First-principles data

Ta2O5 (space group Pmm2, no. 25) (uniaxial [010] strain of -3.6%) was studied in PBEsol, where its volume equals 12 Å³/atom. Experimentally, unstrained Ta2O5 (Pmmm) has a volume of 12.73 Å³/atom (diffraction). Within PBEsol, CaCuO2 (space group P4/mmm, no. 123) (biaxially strained by -1.5% in the (100) plane) is found to have a volume of 11 Å³/atom. TiTaNbRu3 (space group Pmm2, no. 25) (biaxially strained by -1.5% in the (001) plane) was studied in PBEsol, where its volume equals 15 Å³/atom. Within r2SCAN+D3(BJ), HfPtS4 (space group P2/m, no. 10) (biaxially strained by -1.5% in the (100) plane) is found to have a volume of 20 Å³/atom. Within SevenNet-0 (machine-learned potential), SiO2 (space group P6322, no. 182) is found to have a volume of 16 Å³/atom. In the lab, SiO2 (P3121) shows a volume of 12.56 Å³/atom (diffraction). ZrTi4Nb3N8 (space group R3m, no. 160) (uniaxial [0001] strain of +3%) was studied in PET-OMAD-S (machine-learned potential), where its volume equals 10 Å³/atom. RuIn3 (space group P42/mnm, no. 136) (uniaxial [001] strain of -3%) was studied in PBEsol, where its volume equals 22 Å³/atom. ordered Ge0.5Si0.5O2 (space group C2, no. 5) (biaxially strained by -0.8% in the (001) plane) was studied in PBE, where its volume equals 16 Å³/atom. cubic LaMnO3 (under 6 GPa pressure) was studied in PBE, where its volume equals 12 Å³/atom. As measured, LaMnO3 (Pnma) at ambient pressure has a volume of 12.14 Å³/atom (diffraction). Lu2GaScO6 (space group P4/mmm, no. 123) (under 10 GPa pressure) was studied in MACE-MPA-0 (machine-learned potential), where its volume equals 11 Å³/atom. Within PET-MAD-S 1.6+D3(BJ) (machine-learned potential), ordered CoGe0.5Si0.5 (space group P21, no. 4) (uniaxial [001] strain of -1.2%) is found to have a volume of 11 Å³/atom. ordered WS1.5Se0.5 (space group P-6m2, no. 187) (ordered P-6m2 structure with 15% unlike-atom pairs) was studied in GFN1-xTB (tight binding) (remark: doubtful: it relaxed to a cell whose proportions differ from the given one's by over 8%), where its volume equals 17 Å³/atom. ordered Ta0.5Nb0.5AsP (space group Cm, no. 8) (uniaxial [001] strain of +3%) was studied in SevenNet-0 (machine-learned potential), where its volume equals 18 Å³/atom. calcite-type MnCO3 (biaxially strained by -2% in the (0001) plane) was studied in PET-OMat-S (machine-learned potential), where its volume equals 11 Å³/atom. In the lab, unstrained MnCO3 (R-3c) shows a volume of 10.32 Å³/atom (diffraction). Within PET-OMat-S (machine-learned potential), CoNi3Ge2Si2 (space group Pm) (+2.25% biaxial strain in the (001) plane) is found to have a volume of 13 Å³/atom. Hg6SeS2Te3 (space group P31m, no. 157) (biaxially strained by -0.75% in the (10-10) plane) was studied in PET-OMAD-S+D3(BJ) (machine-learned potential), where its volume equals 29 Å³/atom. Within PBE, TaHfC2 (space group P4/mmm, no. 123) is found to have a volume of 12 Å³/atom. AuAg7InSn (space group Pm, no. 6) was studied in PBEsol, where its volume equals 18 Å³/atom. Within r2SCAN, In4AlPAs4 (space group Cm) is found to have a volume of 27 Å³/atom. Pd2As (space group Cmc21, no. 36) (biaxially strained by +0.75% in the (001) plane) was studied in PBE, where its volume equals 16 Å³/atom. Measurements on unstrained Pd2As (Cmc21) find a volume of 14.98 Å³/atom (diffraction). Sr2NbTiO6 (space group P4/mmm, no. 123) was studied in PBEsol, where its volume equals 12 Å³/atom. Within PBEsol, alpha-LiH2N (space group I-4) (at 6 GPa) is found to have a volume of 7 Å³/atom. Measurements on LiH2N (I-4) at ambient pressure find a volume of 8.15 Å³/atom (diffraction). NiAs-type BaO (space group P63/mmc, no. 194) (uniaxial [1-100] strain of -2.4%) was studied in PBEsol, where its volume equals 20 Å³/atom. Pt was studied in r2SCAN, where its volume equals 15 Å³/atom. Experimentally, Pt (Fm-3m) has a volume of 15.09 Å³/atom (diffraction). Within PBEsol, wurtzite BeTe (space group P63mc) (-2.25% biaxial strain in the (0001) plane) is found to have a volume of 21 Å³/atom. ordered Hf0.5Zr0.5O2 (space group R-3m, no. 166) was studied in PBEsol, where its volume equals 11 Å³/atom. Ru7Co (space group Amm2) (+1% uniaxial strain along [001]) was studied in PET-OMat-S (machine-learned potential), where its volume equals 13 Å³/atom. Within PET-MAD-S 1.6 (machine-learned potential), GaAlO3 (space group Cm, no. 8) (biaxially strained by -0.8% in the (001) plane) is found to have a volume of 10 Å³/atom. Within MACE-MPA-0 (machine-learned potential), Ni2MnGa (space group I4/mmm, no. 139) (uniaxial [100] strain of +3%) is found to have a volume of 12 Å³/atom. matlockite (PbFCl) (under 2 GPa pressure) was studied in r2SCAN, where its volume equals 20 Å³/atom. In the lab, PbFCl (P4/nmm) at ambient pressure shows a volume of 20.32 Å³/atom (diffraction). Within LDA, SnSe (space group P63mc, no. 186) is found to have a volume of 32 Å³/atom. In experiments on SnSe (Fm-3m), the volume is 27.27 Å³/atom (diffraction). Within PET-MAD-S 1.6 (machine-learned potential), RbLiTa2O6 (space group Amm2) (-1% biaxial strain in the (001) plane) is found to have a volume of 13 Å³/atom.